ordered In0.5Ga0.5S [P-6m2], tin dopant on a gallium site (Sn_Ga), sublattice concentration 1/8 / PBE+D3(BJ) / a: 3.764 Å / lattice constant c: 15.67 Å / mean distance between the dopant and its 4 nearest neighbours: 2.570 Å / relative change in mean atomic volume: 1.310 %
La-Cu compound LaCu2 [P6/mmm] / PBEsol / a: 4.261 Å / lattice constant c: 3.768 Å / ρ_calc: 7.455 g/cm^3 / average nearest-neighbor distance ⟨d_NN⟩: 2.673 Å / shortest interatomic distance d_min: 2.460 Å; vs lab value: a = 4.346, c = 3.82 Å (300 K, powder X-ray diffraction)